Calculated properties

KCl (potassium chloride), at 2 GPa by HSE06 → computed E_g 6.78 eV; vs experiment: KCl (Fm-3m) at ambient pressure: band gap 8.5 eV